Calculations on NbMoS2Se2 (Pm) with PBE+D3(BJ) yield a mean atomic volume of 18.8 Å³ per atom.

In experiments on Sb2O3 (Fd-3m), the volume is 17.17 Å³/atom (diffraction). Calculations on antimony trioxide (P42/mcm) with PET-MAD-S 1.6 (machine-learned potential) yield a mean atomic volume of 14.7 Å³ per atom.